{"compound": "Ge3OF4", "space_group": "P2_13", "method": "HSE06", "calculated band-gap energy [eV]": 4.9}
{"compound": "2H-MoS2", "space_group": "P6_3/mmc", "method": "r²SCAN+rVV10", "lattice thermal conductivity along the a axis at room temperature from the Boltzmann transport equation with r2SCAN [W/(m·K)]": 99.37, "κ_ph(300 K) parallel to b from the Peierls–Boltzmann equation at the r²SCAN level [W/(m·K)]": 99.37, "κ_L along c at room temperature (r2SCAN-BTE) [W/(m·K)]": 4.33, "thermal-conductivity-weighted median phonon mean free path at room temperature from r2SCAN BTE calculations [nm]": 157.2, "average LTC at room temperature excluding isotope scattering, from r2SCAN Boltzmann transport calculations [W/(m·K)]": 81.08, "four-phonon contribution to the total scattering rate of heat-carrying phonons at room temperature (BTE, r2SCAN) [%]": 2.0, "experimental value": "thermal conductivity 52 W/(m K) (in the basal plane, 298 K, few-layer, laser-power-dependent Raman), thermal conductivity 4.75 W/(m K) (along c, 295 K, time-domain thermoreflectance)"}
{"compound": "Mn3V", "space_group": "Immm", "method": "r2SCAN", "remark": "the magnetic order is undecided", "maximum local magnetic moment [μ_B]": 3.56, "net magnetization [T]": 0.00, "abs(P(E_F)) [%]": 0.00}
{"compound": "RbZrF5", "space_group": "P-1", "method": "PBE0", "static dielectric constant ε_0": 10}